DFT results

At the GGA-PBEsol level, Rb2SnCl4 (C2/m, #12) shows a volume of 31 Å³/atom. According to PET-OMAD-S (machine-learned potential), BeMgGe2P4 (I-4, #82) has a bulk modulus of 77 GPa. According to GGA-PBEsol, CoPd5 (R32) has a density of states within about 0.2 eV of the Fermi level of 1.356 states/eV per atom, a spin polarisation near the Fermi level of -65.82 % and a largest spin moment on one atom of 2.160 μB. According to HSE, CuAgCdSiSe2Te2 (Ama2) has a volume of 27 Å³/atom. Experimentally, Fe3Sn (P63/mmc) has a = 5.46, c = 4.36 Å (D0_19, phase stable 760-900 C). According to r²SCAN, D019 Fe3Sn (P63/mmc, #194) has a lattice constant a of 5.483 Å, a lattice constant c of 4.349 Å, a density of 8.394 g/cm³ and a mean distance to the nearest neighbour of 2.541 Å. According to HSE, LaRhNiSnSb (P4/nmm, #129) has a density of states within about 0.2 eV of the Fermi level of 0.350 states/eV per atom. According to r²SCAN, Zr3Rh2PdAlIn2 (Amm2, #38) has a longest distance from Al to its first shell of neighbours of 3.117 Å. At the PET-MAD-S 1.6 (machine-learned potential) level, MgPd5Ag2 (I4/mmm) shows a shear modulus (Hill average) of 36.84 GPa, a Young's modulus (Hill average) of 100.4 GPa, an elastic constant C11 of 149.8 GPa, an elastic constant C12 of 94.48 GPa, an elastic constant C13 of 117.6 GPa and an elastic constant C33 of 145.0 GPa. At the GGA-PBEsol level, tetragonal Ni3P (-2.4% uniaxial strain along [001]) shows a density of states within about 0.4 eV of the Fermi level of 0.652 states/eV per atom, an energy relative to the unstrained cell of 3.518 meV/atom and a uniaxial stress, positive in tension of -4.372 GPa. At the r²SCAN+D3(BJ) level, C8H4N2 (P21/c, #14) (at 3 GPa) shows a calculated band gap of 3.0 eV. At the TM level, Ti4Ru2CoCu (Amm2, #38) shows a density of states within about 0.2 eV of the Fermi level of 0.713 states/eV per atom. Experiment gives RuOCl2 (Immm) a = 3.52 Å (on the paper's own axes). According to r²SCAN+D3(BJ), RuOCl2 (Immm, #71) (at 6 GPa) has a lattice constant a of 3.513 Å, a lattice constant b of 3.619 Å, a lattice constant c of 10.20 Å, a density of 4.814 g/cm³, a mean distance to the nearest neighbour of 2.086 Å and a shortest distance from O to its first shell of neighbours of 1.810 Å.